First-principles data

Compound	Symmetry	Case	observed	Functional	Remark	Result
Co7Fe2Ni	P3m1	(0001) biaxial strain, ε = +3%	-	SevenNet-l3i5 (machine-learned potential)	-	volume 10.8 Å³/atom
LaO3Sc	P3m1	-	LaO3Sc (Pnma): band gap = 6.0 eV (onset of optical conductivity)	HSE	-	calculated smallest direct gap 5.281 eV
ferroselite (FeSe2)	-	-	volume = 16.61 Å³/atom (diffraction)	GGA-PBEsol	-	volume 16.0 Å³/atom
AlGaP2	Pmc2_1	under uniaxial strain of +1.2% in the [001] direction	-	GGA-PBEsol	-	mean electron mass 0.27 m_e
Co3Mo5Pt2	P4/mmm	-	-	GGA-PBE	-	energy of formation -0.10 eV/atom
S3SeZr2	-	atomically thin sheet	-	HSE	-	ionization energy 6.59 eV
As2BGa	R3m	-	-	PBE+D3	-	calculated band gap 0.22 eV
Si5Sn3	R3m	(0001) biaxial strain, ε = +2%	-	r²SCAN	doubtful	density of states within about 0.2 eV of the Fermi level 0.021 states/eV per atom
InSb	-	sheet	-	PBE+D3(BJ)	doubtful	density of states within about 0.2 eV of the Fermi level 0.299 states/eV per atom
GaIn2O6Sc	R3	-	-	PBE0	-	calculated band gap 4.51 eV
GaIn3Se4	I-42m	-	-	MACE-MPA-0 (machine-learned potential)	without LO-TO splitting	top optical phonon 238 cm-1
Ga4N6ScY	Cm	(100) biaxial strain, ε = +1.6%	-	GW (G0W0 from PBE)	-	calculated smallest direct gap 3.669 eV
HfO6Sr2Zr	P2_1/c	-	-	r²SCAN	-	calculated smallest direct gap 4.426 eV
Co9Ta2Ti	P4/mmm	under an applied pressure of 5 GPa	-	GGA-PBEsol	-	density of states within about 0.4 eV of the Fermi level 1.115 states/eV per atom
AuCdPb8	C222	-	-	r2SCAN+rVV10	-	density of states at the Fermi level 0.347 states/eV per atom
AlAs4Ga3	Cm	under uniaxial strain of +3% in the [001] direction	-	GGA-PBEsol	-	hole mass (harmonic mean over directions) 0.212 m_e; energy relative to the unstrained cell 5.689 meV/atom; uniaxial stress, positive in tension 2.708 GPa
Co2Fe3Pd2	R3m	under uniaxial strain of -1.2% in the [0001] direction	-	LDA	-	volume 11.7 Å³/atom
NiZnSn2	P-3m1	-1.5% biaxial strain in the (11-20) plane	-	GGA-PBEsol	-	density of states within about 0.2 eV of the Fermi level 0.374 states/eV per atom; mean Fermi velocity 9.101 10⁵ m/s; energy relative to the unstrained cell 3.878 meV/atom; mean in-plane stress, positive in tension -2.217 GPa
AlGa2Sb3	P6_3mc	-	-	PBE+D3(BJ)	-	calculated smallest direct gap 0.197 eV
InN4Sc3	Pm-3m	-	-	GGA-PBE	-	calculated band gap 0.51 eV
AgGaSeTe	P4mm	cell parameters taken from InGaSeTe	-	optB86b-vdW	doubtful	density of states within about 0.2 eV of the Fermi level 0.536 states/eV per atom
tetragonal perovskite O3PbV	-	magnetic moments reversed on every other (110) plane	-	SCAN	doubtful: it includes the strain energy of another functional's geometry	energy relative to the ferromagnetic start -19.80 meV per V atom
Gd2Ge2Pd3	Pmma	-	-	PBE+U	-	net moment 2.10 μB/atom
Ga2In2SSe3	P3m1	(0001) biaxial strain, ε = -2%	-	GGA-PBEsol	-	mean electron mass 0.14 m_e
Mo2Si4TiZr	Pmm2	-	-	LDA	-	density 6.072 g/cm³; mean distance to the nearest neighbour 2.561 Å; lattice constant a 2.974 Å; lattice constant b 7.926 Å; lattice constant c 5.143 Å; mean distance from the Mo site to its 6 nearest neighbours 2.538 Å
BN2Sb	P-3m1	-	-	rev-vdW-DF2	-	lattice constant a 2.861 Å; lattice constant c 15.85 Å; density 4.747 g/cm³; mean distance to the nearest neighbour 1.843 Å
CaPSbZn2	Pmmm	-	-	PET-MAD-S 1.6 (machine-learned potential)	without LO-TO splitting	top optical phonon 314 cm-1
NbS4Se4V3	P3m1	-	-	PBE+D3(BJ)	-	net moment 0.22 μB/atom
CsCl-type MgY	-	-	shear modulus = 26.8 GPa (Voigt average from measured stiffnesses), C11 = 53.3 GPa, C12 = 36.4 GPa	LDA	-	density of states within about 0.2 eV of the Fermi level 1.220 states/eV per atom; mean Fermi velocity 2.949 10⁵ m/s; shear modulus (Hill average) 24.90 GPa; Young's modulus (Hill average) 63.43 GPa; elastic constant C11 60.15 GPa; elastic constant C12 40.03 GPa
AlAuNi2Sb2	R3m	(0001) biaxial strain, ε = -3.6%	-	r2SCAN+rVV10	-	density of states within about 0.2 eV of the Fermi level 0.344 states/eV per atom
Cl8HfZr	P2	-	-	HSE	-	calculated smallest direct gap 4.914 eV
Co9MnPt2	P-3m1	-	-	r²SCAN	-	density of states within about 0.4 eV of the Fermi level 0.804 states/eV per atom; spin polarisation near the Fermi level -63.06 %; largest spin moment on one atom 3.399 μB